Computed values

r2SCAN+rVV10 run on guanajuatite (bismuth selenide) finished: ⟨γ⟩_Wulff = 0.34 J m⁻², relative area of the most exposed facet family in the Wulff construction = 41 %, ECS flatness = 1.37, crystal elongation from the Wulff construction = 1.411, sphericity (Wulff construction) = 0.85, nanoparticle formation energy (size 5 nm) = -0.341 eV atom⁻¹
r2SCAN run on Pd6Al5 in P-1, NM calculation finished: enthalpy of formation = -0.79 eV atom⁻¹
r2SCAN run on Fe6CoGe in R-3m finished: density = 8.21 g/cm³, energy above the convex hull of competing phases = 20 meV/atom, cohesive energy (E_coh) = 4.65 eV atom⁻¹, DOS at E_F = 0.55 per eV per atom
the study of a defect (r2SCAN, against HSE06's band edges, with one trapped carrier's self-interaction removed) run on Cu2GaAlS4 in I-4, Na interstitial (Na_{i}) finished: defect formation energy at mid-gap under the most favorable growth conditions = 2.66 eV, interstitial formation energy at mid-gap (elemental reference) = 0.86 eV
r2SCAN+rVV10 run on Y3ScO6 in Ia-3 finished: modulus of elasticity in shear = 69 GPa, elastic modulus = 181 GPa
HSE06 run on Mg2GeSiN4 in Pc finished: HSE06 minimum same-k energy spacing from the lowest conduction band to the next near the conduction band minimum (up to 5 eV) = 1.75 eV
r2SCAN run on Pd2Ag in I4/mmm finished: modulus of elasticity in shear = 51 GPa, elastic modulus = 139 GPa
r2SCAN run on Zr5CuBi3 in P63/mcm finished: V/N = 21.9 A^3/atom [experiment: volume 22.81 Å³/atom (293 K, diffraction)]
r2SCAN+rVV10 run on (001) TlAsSe3 surface in P21 finished: semilocal EA = 4.32 eV, ionisation potential from a semi-local functional = 5.49 eV
HSE06 run on rock-salt SrS in Fm-3m finished: enthalpy of formation = -2.33 eV atom⁻¹ [experiment: formation enthalpy -452.7 kJ/mol (cubic, 298 K)]
HSE06 run on Cs3(O2)2 in P-1 finished: calculated band gap = 0.00 eV
r2SCAN run on (011) SrAu10Zn2 surface in Fmmm (remark: perhaps lowered by a distortion) finished: surface energy = 0.87 J m⁻²
HSE06 run on K2AgNbS4 in Fddd finished: calculated minimum direct energy gap = 3.06 eV
r2SCAN run on ordered Sc1.5In0.5N in P63/mmc, P interstitial (P_{i}) finished: binding energy E_b of one inserted P atom = -1.37 eV, relaxation volume of one P interstitial = 9.9 Å³, change in the cell's net magnetic moment due to a single phosphorus interstitial = 0.00 μB
PBEsol run on BaSrCuSi in R3m finished: incompressibility = 20 GPa
r2SCAN run on Pr2CuGa7 in P4mm finished: density = 7.18 g/cm³, energy above the convex hull of competing phases = 7 meV/atom, DOS at E_F = 0.23 per eV per atom